DFT results

Compound  Symmetry  System  Functional  Remark  Result  measured
trigonal ordered ZnSe0.5Te0.5  P3m1, trigonal  -  r²SCAN  -  computed bandgap energy 1.0 eV  ZnSe0.5Te0.5 (alloy, F-43m): band gap 2.12 eV
trigonal In3NP2  P3m1, trigonal  -  PET-MAD-S 1.6 (machine-learned potential)  -  mean atomic volume 22 Å³/atom  -
hexagonal yttrium orthoferrite  P63/mmc, hexagonal  (0001)-plane biaxial strain: +4.5%  SCAN  not the ground state  maximum atom-resolved spin moment 4.098 μB  -
tetragonal Zr-Ga compound Zr3Ga2  P4/mbm, tetragonal  -  PET-MAD-S 1.6 (machine-learned potential)  -  E_f -0.6 eV atom⁻¹  -
hexagonal Tb-Mn-Co compound Tb4Mn5Co3  P63/mmc, hexagonal  -  PBE  -  E_f 0.0 eV atom⁻¹  -
monoclinic ordered Ge0.625Si0.375  Cm, monoclinic  uniaxial [100] strain of +1.5%  PET-MAD-S 1.6 (machine-learned potential)  -  strain energy Es 1.852 meV atom⁻¹; uniaxial tensile stress (negative in compression) 1.860 GPa  -
Ba2ZnBi2  Ibam  -  RPBE  doubtful: it includes the strain energy of another functional's geometry  E_f -0.7 eV atom⁻¹  -
OsSi  P63/mmc  started as wurtzite  PBEsol  doubtful  near-Fermi-level density of states (DOS, window half-width ≈ 0.2 eV) 0.434 states/eV per atom  -
cubic Ni-Fe compound NiFe2  Fm-3m, cubic  -  r2SCAN+rVV10  -  mean atomic volume 14 Å³/atom  -
orthorhombic tantalum titanium oxide (TaTiO4)  Cmmm, orthorhombic  -  r2SCAN+rVV10  -  computed bandgap energy 0.0 eV  -
ordered SiAs0.5P0.5  -  sheet, ε_biax = +4% in plane  PBE  doubtful  electron affinity χ 4.2 eV  -
orthorhombic Ta2O5 (tantalum pentoxide)  Pmmn, orthorhombic  -1.5% biaxial strain in (100), no Poisson relaxation  r2SCAN+D3(BJ)  -  CBM effective mass 0.44 m_0  -
monoclinic W-Ta compound W3Ta5  P2/m, monoclinic  -  r²SCAN  -  mean atomic volume 17 Å³/atom  -
trigonal Au2GeInLa2  P3m1, trigonal  -  PET-MAD-S 1.6 (machine-learned potential)  -  mean atomic volume 25 Å³/atom  -
trigonal AsCd2I  P3m1, trigonal  -  PET-OMAD-S+D3(BJ) (machine-learned potential)  -  elastic stiffness constant C44 2.62 GPa; Voigt-Reuss-Hill Poisson ratio ν_VRH 0.377  -
hexagonal lutetium gallium scandium oxide (Lu2GaScO6)  P-6m2, hexagonal  -  LDA  -  CBM effective mass 0.84 m_0  -
Cd2MnSeTe2  Imm2  -1% biaxial strain in the (001) plane  r²SCAN  -  net spin moment 0.8 Bohr magnetons per atom  -
beta-Al2Ca3N4  -  +2% uniaxial deformation along [001], cell otherwise fixed  PBE  -  computed bandgap energy 2.6 eV  -
monoclinic silver titanium sulfide (AgTiS2)  C2/m, monoclinic  -  PBE  doubtful: it includes the strain energy of another functional's geometry  E_f -1.0 eV atom⁻¹  -
orthorhombic GeO2Zn  Cmc21, orthorhombic  -  PBE  -  orientationally averaged effective hole mass (harmonic average) 0.711 m_0  -
tetragonal lead zinc sulfide (Pb2ZnS3)  I4/mmm, tetragonal  -  PBE  -  orientationally averaged effective hole mass (harmonic average) 0.493 m_0  -
rhombohedral ScAlO3 (scandium aluminate)  R-3c, rhombohedral  at p = 10 GPa  AM05  doubtful: the differences between the cells may be largely numerical noise or rounding  orientationally averaged effective hole mass (harmonic average) 0.919 m_0  -
cubic ordered Si0.625Ge0.375  P-43m, cubic  uniaxial [110] strain of -0.75%  GFN1-xTB (tight binding)  -  mean atomic volume 23 Å³/atom  -
Ruddlesden-Popper Ba2SnO4  I4/mmm  -  PBEsol  -  mean atomic volume 16 Å³/atom  volume 16.17 Å³/atom (diffraction)
orthorhombic tin tungsten oxide (SnWO5)  Pmc21, orthorhombic  -  PBEsol  -  ρ 5.517 g/cm³; mean distance to the closest neighbouring atom 1.869 Å; lattice parameter along the a axis 3.548 Å; b lattice parameter 5.151 Å; c-axis length 12.60 Å; mean bond length between the Sn site and its 5 nearest neighbours 2.027 Å  -
orthorhombic Mg2S3SeZn2  Amm2, orthorhombic  -  optB88-vdW  -  mean atomic volume 23 Å³/atom  -
orthorhombic ordered W0.25Mo0.75S2  Pmm2, orthorhombic  -  PBE+D3(BJ)  -  E_f -1.0 eV atom⁻¹  -
orthorhombic ordered Ge0.5Si0.5O2  Cmmm, orthorhombic  (001)-plane biaxial strain: +0.8%  GW (G0W0@LDA)  -  computed bandgap energy 5.3 eV  -
trigonal CPbSnTi  P3m1, trigonal  -  rev-vdW-DF2  -  ρ 7.668 g/cm³; mean distance to the closest neighbouring atom 2.413 Å; lattice parameter along the a axis 3.433 Å; c-axis length 16.38 Å; d_avg (Ti site to first-shell neighbours) 2.953 Å  -
cubic silver oxide  -  (001)-plane biaxial strain: +1.6%  r²SCAN  without LO-TO splitting  highest phonon wavenumber at q = 0 (without LO–TO splitting) 555 cm⁻¹  unstrained Ag2O (Pn-3m): highest zone-centre phonon 540 cm⁻¹ (powder, 300 K, far-infrared absorption)
tetragonal ordered Sn0.5Si0.5O2  I-4, tetragonal  -  MS2  -  CBM effective mass 0.59 m_0  -
trigonal CGe2PbSi2  P3m1, trigonal  (0001)-plane biaxial strain: -1.6%  rVV10  -  lattice parameter along the a axis 3.224 Å; c-axis length 12.79 Å; ρ 6.068 g/cm³; mean distance to the closest neighbouring atom 2.298 Å; minimum first-shell distance around Ge 2.440 Å; longest Ge–neighbour distance in the first coordination sphere 2.578 Å  -